Crystal  Symmetry  Theory  Remark  Bulk modulus [GPa]  experiment
monoclinic Ti2PtNiSi4  Pm  SevenNet-0 (machine-learned potential)  -  150  -
Lu2TaAsO8  Cm  MACE-MPA-0 (machine-learned potential)  -  156  -
monoclinic In5GaAl2As8  Pm  PET-OMat-S (machine-learned potential)  -  53  -
tetragonal HfTiC2  P4/mmm  MACE-MPA-0 (machine-learned potential)  -  245  -
monoclinic Cd4SeS2Te  Pm  Stillinger-Weber (force field)  -  54  -
orthorhombic GeSi4C  Imm2  PET-OMat-S (machine-learned potential)  -  101  -
monoclinic Al2In3P3Sb2  Cm  PET-MAD-S 1.6 (machine-learned potential)  -  59  -
hexagonal TaNbN2  P-6  PET-OMAD-S (machine-learned potential)  -  279  -
LuTaO4  Pc  SevenNet-0 (machine-learned potential)  -  130  -
tetragonal SnWO4  I41md  PET-OMat-S (machine-learned potential)  doubtful: the cell is unstable against strain in DFT  197  SnWO4 (Pnna): bulk modulus 73.6 GPa (synchrotron powder XRD in a diamond-anvil cell)
orthorhombic CoCuGaAs  Pmn21  PET-OMat-S (machine-learned potential)  -  114  -
rhombohedral InAl2GaO6  R3  SevenNet-l3i5 (machine-learned potential)  -  196  -
In2AlGaP2As2  Pm  SevenNet-0 (machine-learned potential)  -  59  -
Cs2AlGaS4  C2  r2SCAN  -  17  -
Hf3ZrS5Se3  Pm  PET-MAD-S 1.6+D3(BJ) (machine-learned potential)  -  35  -
rhombohedral SrCa2Ga3Ge3H3  R3  PBEsol  -  55  -
rhombohedral Al3GaSbAs3  R3m  r2SCAN  -  69  -
monoclinic HfTiN2  C2/m  PET-MAD-S 1.6 (machine-learned potential)  -  230  -
cubic ZnCd3S4  P-43m  PET-OMAD-S+D3(BJ) (machine-learned potential)  -  69  -
rhombohedral Sb2SSeTe  R3m  PET-MAD-S 1.6+D3(BJ) (machine-learned potential)  -  37  -
trigonal Co3ZnSi5  P3m1  PBE  -  154  -
monoclinic Bi8Te3Se3  C2/m  PET-OMAD-S+D3(BJ) (machine-learned potential)  -  48  -
CuAu-I-type Ga2SbAs  -  PBEsol  -  60  -
monoclinic Sc4AlN5  C2/m  PET-OMAD-S (machine-learned potential)  -  209  -